Calculated properties

A15 Mo3Sn [Pm-3n, no. 223], Be substitutional on Sn, 1/8 substitution by HSE06 hybrid DFT => electronic DOS in a window of about ±0.4 eV centered on the Fermi energy 0.435 states/eV per atom
Co3Pt2Cu3 [Pmmm, no. 47], neutral Co antisite on the Cu site (next to 4 Co, 4 Cu and 4 Pt), 32-atom host supercell by DFT (PBEsol) => electronic DOS in a window of about ±0.4 eV centered on the Fermi energy 1.147 states/eV per atom, spin polarisation of the electronic states near the Fermi level -68.70 %, net spin magnetization integrated over the cell 26.48 μB, largest atomic spin magnetic moment 1.866 μB
RbMnP [P4/nmm] by r2SCAN meta-GGA => electronic DOS in a window of about ±0.4 eV centered on the Fermi energy 0.641 states/eV per atom, spin polarisation of the electronic states near the Fermi level -25.38 %, largest atomic spin magnetic moment 2.126 μB [expt.: ordered moment 3.87 μB (powder, for Mn, 12.5 K, neutron diffraction)]
Sc4Hf3TaN8 [R-3m, no. 166], Mo substitutional on Hf, 1/6 substitution by r2SCAN+SOC => electronic DOS in a window of about ±0.4 eV centered on the Fermi energy 0.259 states/eV per atom
Y2Ni4AuAs3 [P-4m2, no. 115], neutral Y vacancy, 30-atom host supercell by HSE06 hybrid DFT => electronic DOS in a window of about ±0.4 eV centered on the Fermi energy 0.409 states/eV per atom
HfNi3Ge2 [P63/mmc, no. 194] by GAM => electronic DOS in a window of about ±0.4 eV centered on the Fermi energy 0.567 states/eV per atom
Sc2ZrTi3Nb2C8 [C2/m, no. 12] by DFT (PBEsol) => electronic DOS in a window of about ±0.4 eV centered on the Fermi energy 0.183 states/eV per atom, ω_max(Γ) of the simulation cell 743.8 cm⁻¹, ΔH_mix relative to ScZr2NbC4 (Imma) and ScTi2NbC4 (Imma) 24.37 meV/atom
Nb3Cd2 [Fmmm] by DFT (PBEsol) => electronic DOS in a window of about ±0.4 eV centered on the Fermi energy 0.645 states/eV per atom
Ta4AuC2P [P-6m2, no. 187], neutral C antisite on the Au site, 32-atom host supercell by DFT (PBEsol) => electronic DOS in a window of about ±0.4 eV centered on the Fermi energy 0.343 states/eV per atom
Hf2VAuC [P4/mmm, no. 123], neutral vanadium vacancy, 30-atom host supercell by N12 => electronic DOS in a window of about ±0.4 eV centered on the Fermi energy 0.699 states/eV per atom, spin polarisation of the electronic states near the Fermi level -0.90 %, net spin magnetization integrated over the cell 4.212 μB, largest atomic spin magnetic moment 0.942 μB
CaNbPd6 [P4/mmm, no. 123] by r2SCAN meta-GGA (remark: doubtful) => electronic DOS in a window of about ±0.4 eV centered on the Fermi energy 0.387 states/eV per atom
Hf5Ru4Zn [P4/mmm], neutral Hf vacancy (site 1 of 3), 40-atom cell by r2SCAN+SOC => electronic DOS in a window of about ±0.4 eV centered on the Fermi energy 0.322 states/eV per atom
MgGa12 [Im-3, no. 204] by HSE06 hybrid DFT => electronic DOS in a window of about ±0.4 eV centered on the Fermi energy 0.329 states/eV per atom
Co2Ni2InSb [P-6m2, no. 187], neutral Ni vacancy (next to 6 Co, 3 In and 2 Sb), 36-atom host supercell by r2SCAN meta-GGA (remark: not the ground state) => electronic DOS in a window of about ±0.4 eV centered on the Fermi energy 0.576 states/eV per atom, spin polarisation of the electronic states near the Fermi level -44.10 %, net spin magnetization integrated over the cell 19.62 μB, largest atomic spin magnetic moment 1.661 μB
YPdGe2 [P21/m, no. 11], Zr substitutional on Y, 1/8 substitution by r2SCAN+SOC => electronic DOS in a window of about ±0.4 eV centered on the Fermi energy 0.324 states/eV per atom
LaRh4Hg [F-43m] by LDA (VWN) => electronic DOS in a window of about ±0.4 eV centered on the Fermi energy 1.347 states/eV per atom
Ti4GaS8 [F-43m], Br substituting for S (3-fold site), 12.5% Br by r2SCAN meta-GGA => electronic DOS in a window of about ±0.4 eV centered on the Fermi energy 0.669 states/eV per atom
Mg2Zn3Al [R-3m], Cu substituting for Zn, 1 in 12 by DFT (PBEsol) => electronic DOS in a window of about ±0.4 eV centered on the Fermi energy 0.323 states/eV per atom
Cu4In3Sn [Pmm2], neutral Sn vacancy, 32-atom cell by r2SCAN meta-GGA => electronic DOS in a window of about ±0.4 eV centered on the Fermi energy 0.316 states/eV per atom
Ba8AuAg3 [R-3m] by r2SCAN+D4+SOC => electronic DOS in a window of about ±0.4 eV centered on the Fermi energy 1.032 states/eV per atom
Sr6Zn5Al [Cmmm, no. 65] by r2SCAN meta-GGA => electronic DOS in a window of about ±0.4 eV centered on the Fermi energy 0.657 states/eV per atom
Sr2IrAuIn4 [Amm2, no. 38], neutral Au vacancy, 32-atom host supercell by vdW-DF-cx => electronic DOS in a window of about ±0.4 eV centered on the Fermi energy 0.504 states/eV per atom
PdAu4Al [Amm2], Ag substituting for Pd, 1 in 6 by r2SCAN meta-GGA => electronic DOS in a window of about ±0.4 eV centered on the Fermi energy 0.320 states/eV per atom
YbNi2Si2 [Fmmm, no. 69] by DFT (PBEsol) (remark: doubtful) => electronic DOS in a window of about ±0.4 eV centered on the Fermi energy 2.436 states/eV per atom
Mg2WPd9 [P4/mmm, no. 123] by DFT (PBEsol) => electronic DOS in a window of about ±0.4 eV centered on the Fermi energy 0.677 states/eV per atom
Zr2RuPt3Si4 [P-4m2, no. 115], Ta substitutional on Zr, 1/8 substitution by r2SCAN+SOC => electronic DOS in a window of about ±0.4 eV centered on the Fermi energy 0.281 states/eV per atom
famatinite-type Cu3SbSe4 by BEEF-vdW => electronic DOS in a window of about ±0.4 eV centered on the Fermi energy 0.461 states/eV per atom
L21 NbRu2Al, Pd substitutional on Al, 1/8 substitution by HSE12 => electronic DOS in a window of about ±0.4 eV centered on the Fermi energy 0.281 states/eV per atom
L12 PdCu3 [Pm-3m, no. 221], vanadium substitutional on Pd, 1/8 substitution by DFT (PBEsol) => electronic DOS in a window of about ±0.4 eV centered on the Fermi energy 0.473 states/eV per atom, spin polarisation of the electronic states near the Fermi level 14.36 %, net spin magnetization integrated over the cell 2.552 μB, largest atomic spin magnetic moment 1.716 μB
BaCaTa2O6 [P4/mmm], neutral O vacancy (6-fold site), 30-atom cell by r2SCAN+rVV10 => electronic DOS in a window of about ±0.4 eV centered on the Fermi energy 0.241 states/eV per atom
GaIn3N3As [Pm, no. 6] by vdW-DF-cx => electronic DOS in a window of about ±0.4 eV centered on the Fermi energy 0.093 states/eV per atom
Ru2NiAgAl6 [Amm2, no. 38], neutral Ni antisite on the Ru site (next to 9 Al, 1 Ni and 4 Ru), 30-atom host supercell by r2SCAN meta-GGA => electronic DOS in a window of about ±0.4 eV centered on the Fermi energy 0.270 states/eV per atom